Simulation summary

compound; space group; system; functional; remark; net magnetization [μ_B/atom]; measured
Ni7FeB4; Cmm2; under +4.5% shear between [001] and [010]; LDA (VWN); -; 0.13; -
copper(II) niobate; C2/m; -; PBE0; not the ground state; 0.11; -
PtCoBa2N; P4/mmm; pressure: 4 GPa; HSE06; -; 0.00; -
ZnCuIrFe; F-43m; -; LDA; -; 0.76; -
CrLiTe2; P-3m1; parallel spin alignment; mTASK; -; 0.75; -
L10 CoPt; P4/mmm; spins parallel; PBEsol+SOC; -; 1.08; CoPt (P4/mmm): net moment = 1.2 μB/atom
NiPdCo4; Cm; -; BEEF-vdW; -; 1.28; -
CaCe2O4; Fd-3m; -; r2SCAN; -; 0.29; -